Computed values

Within r²SCAN+rVV10, P₄S₁₃V₂ [P1̄] is found to have a volume of 23.3 Å3/atom. Measurements on P4S13V2 (P-1) find a volume of 23.14 Å³/atom (diffraction).
Within optB86b-vdW, MnSbSe4 [C2/m] is found to have a density of 5.78 g/cm³, an E_hull (compound itself excluded from the hull) of 38 meV/atom and a N(E_F) of 0.21 per eV per atom.
Cs2Zn3S4 [Ibam] was studied in DFT-HSE06, where its formation energy from the elements equals -1.11 eV/atom.
the iron silicide FeSi₃ [P2₁/m] was studied in r²SCAN, with faces that a learned potential relaxed and DFT didn't, where its E_f (5 nm NP, from slabs relaxed by MLIP, not DFT) equals 0.107 eV/atom.